DFT (r2SCAN) gives trigonal BaSi2 (P-3m1) (+2.4% uniaxial strain along [0001]) a lowest optical phonon at the zone centre (negative if imaginary) of 131.9 cm⁻¹.
DFT-PBEsol gives Ag2LaYSe4 (P2/m, No. 10) a lowest optical phonon at the zone centre (negative if imaginary) of -32.04 cm⁻¹, a mean electronic relative permittivity of 9.871 and a long-wavelength refractive index (mean over directions) of 3.142.
DFT (r2SCAN) gives Zn4SSe3 (I-42m) (-1% uniaxial strain along [001]) (remark: without LO-TO splitting) a highest zone-center phonon of 296 cm-1.
MACE-MPA-0 (machine-learned potential) predicts that TaNi2Ag (P4/mmm) has a shear modulus (Hill average) of 45.78 GPa, a Young's modulus (Hill average) of 122.3 GPa, an elastic constant C11 of 167.5 GPa, an elastic constant C12 of 121.5 GPa, an elastic constant C13 of 103.6 GPa and an elastic constant C33 of 140.2 GPa.
PET-OMAD-S (machine-learned potential) predicts that BaAuO2 (C2/m, No. 12) has a shear modulus (Hill average) of 24.61 GPa, a Young's modulus (Hill average) of 66.95 GPa, a Poisson's ratio (Hill average) of 0.360, a longitudinal speed of sound in a polycrystal of 3.617 km/s, a transverse speed of sound in a polycrystal of 1.690 km/s and an elastic Debye temperature of 217.6 K.
DFT (r2SCAN) predicts that FeB2O4 (C2/c) (remark: not the ground state) has a volume of 7.9 Å³/atom.
r2SCAN+D4 predicts that KNa2CaH5 (Immm, No. 71) has an electron effective mass of 0.66 m_e.
DFT (r2SCAN) predicts that BaAgP (P-6m2, No. 187) (-3% axial strain in the [0001] direction) has a volume of 25.6 Å³/atom. In experiments on unstrained BaAgP (P63/mmc), the volume is 25.76 Å³/atom (diffraction).
DFT-PBEsol gives Mg3HgTe4 (Pm) a formation energy of -0.65 eV/atom.
DFT (r2SCAN) predicts that IrNi2Ge4 (R-3m, No. 166) has a lowest optical phonon at the zone centre (negative if imaginary) of 71.29 cm⁻¹.
WC predicts that LaRu2Sb2 (I4/mmm, No. 139) has a formation energy of -0.42 eV/atom.
DFT-PBEsol predicts that Rb2ICl (Amm2) has a longitudinal speed of sound in a polycrystal of 2.448 km/s, a transverse speed of sound in a polycrystal of 1.324 km/s and an elastic Debye temperature of 127.0 K.
DFT-PBEsol predicts that YHfNO2 (I212121, No. 24) has an elastic Debye temperature of 394.0 K.
PET-MAD-S 1.6 (machine-learned potential) gives ZnY2Sc (P4/mmm, No. 123) a shear modulus (Hill average) of 26.93 GPa, a Young's modulus (Hill average) of 68.27 GPa, an elastic constant C11 of 87.40 GPa, an elastic constant C12 of 26.22 GPa, an elastic constant C13 of 38.79 GPa and an elastic constant C33 of 60.37 GPa.
PET-OMAD-S (machine-learned potential) predicts that CaMgBi (I4/mmm, No. 139) has a volume of 27.6 Å³/atom.
PBEsol on HSE06 bands with spin–orbit coupling predicts that TiPtSi (F-43m, No. 216) (biaxial ε∥ = +3%, (110) plane) (remark: doubtful: the result may have an error that comes from the set-up or the analysis) has a hole mobility at 300 K (mean over directions) of 139.6 cm²/(V s) and a hole mobility at 300 K (in the strained plane, on average) of 85.98 cm²/(V s).
DFT (r2SCAN) gives MgZrIrCu (F-43m) a density of 9.469 g/cm³, a mean distance to the nearest neighbour of 2.765 Å, a lattice constant a of 6.386 Å and a mean distance from the Cu site to its 8 nearest neighbours of 2.765 Å.
rev-vdW-DF2 predicts that Al4Sb3P (P-43m, No. 215) has a formation energy of -0.24 eV/atom.
SevenNet-l3i5 (machine-learned potential) gives Mn2AlGe (I4mm, No. 107) (-1% axial strain in the [110] direction) a volume of 14.0 Å³/atom.
SevenNet-0 (machine-learned potential) predicts that MnGa2S4 (I-4) (-1.5% biaxial strain in the (001) plane) has an energy relative to the unstrained cell of 1.417 meV/atom and a mean in-plane stress, positive in tension of -0.684 GPa.
evGW@r2SCAN gives LaZrTaO6 (P-31c, No. 163) a theoretical band gap of 7.28 eV.
hybrid DFT (HSE06) predicts that MgCd3Te4 (Pmm2) (remark: without LO-TO splitting) has a highest zone-center phonon of 251 cm-1.
DFT (LDA) predicts that MnAg2AuS4 (I-42m, No. 121) (biaxial ε∥ = -0.5%, (001) plane) has a magnetic moment of 0.25 μB/atom.
PBEsol+SOC predicts that Ca4P2IBr (P2/m, No. 10) (remark: doubtful) has an electron effective mass of 0.43 m_e.